Benchmark for α-NiS (P63/mmc)

Debye temperature: calculated: PBEsol 283.7 K; PET-OMat-S (machine-learned potential) 251.4 K; PET-OMAD-S (machine-learned potential) 263.6 K; MACE-MPA-0 (machine-learned potential) 319.7 K; PBE 287.9 K; r2SCAN 242.2 K | lab: 373 K (calorimetric, low-temperature heat capacity)
Formation energy: calculated: PBE -0.275 eV/atom; r2SCAN+D4 -0.514 eV/atom; HSE06 -0.788 eV/atom; r2SCAN0 -1.036 eV/atom; rSCAN -0.367 eV/atom; r2SCANh -0.712 eV/atom; r2SCAN -0.486 eV/atom; OFR2 -0.342 eV/atom; SevenNet-l3i5 (machine-learned potential) -0.277 eV/atom; vdW-DF-C09 -0.52 eV/atom; PBEsol -0.385 eV/atom; LDA -0.482 eV/atom; SCAN+rVV10 -0.404 eV/atom; vdW-DF-cx -0.372 eV/atom | lab: -92.8 kJ/mol, or -0.481 eV/atom (formation enthalpy, NiAs type, 298 K)
Lattice constant a: calculated: vdW-DF3-opt2 3.432 Å; RPBE 3.494 Å; AM05 3.403 Å; r2SCANh 3.478 Å; OFR2 3.415 Å; LDA 3.381 Å; HSE06 3.485 Å; BEEF-vdW 3.487 Å; LAK 3.531 Å; PBE 3.45 Å; PBEsol 3.406 Å; PBE0 3.484 Å; optB88-vdW 3.457 Å; r2SCAN 3.413 Å | lab: 9.616 Å (hexagonal); 3.437 Å (B8_1 (NiAs type)); 3.439 Å (NiAs type); 3.443 Å (β, NiAs type, quenched from 600 °C, X-ray powder diffraction)
Density: calculated: r2SCAN 5.37 g/cm³; PBE 5.634 g/cm³; PBEsol 5.912 g/cm³; r2SCAN+rVV10 5.43 g/cm³ | lab: 5.5 g/cm³ (NiAs type)
Curie-Weiss temperature: calculated: r2SCAN -509 K; r2SCAN linear response -508 K | lab: -3000 K (β, NiAs type, powder, approximate, fit 300-750 K, magnetic susceptibility)
Volume: calculated: AM05 12.7 Å³/atom; revPBE 13.63 Å³/atom; r2SCAN+rVV10 13.86 Å³/atom; PBE0 14.54 Å³/atom; HSE06 13.01 Å³/atom; PBE 13.38 Å³/atom; vdW-DF2 15.12 Å³/atom; r2SCAN 13.17 Å³/atom; SevenNet-l3i5 (machine-learned potential) 13.3 Å³/atom; LDA 12.4 Å³/atom; B3LYP 15.24 Å³/atom; HSEsol 12.59 Å³/atom; SCAN+rVV10 12.95 Å³/atom; r2SCAN, at 300 K with vibrations 14.23 Å³/atom | lab: 13.60 Å³/atom (diffraction); 13.71 Å³/atom (300 K, diffraction)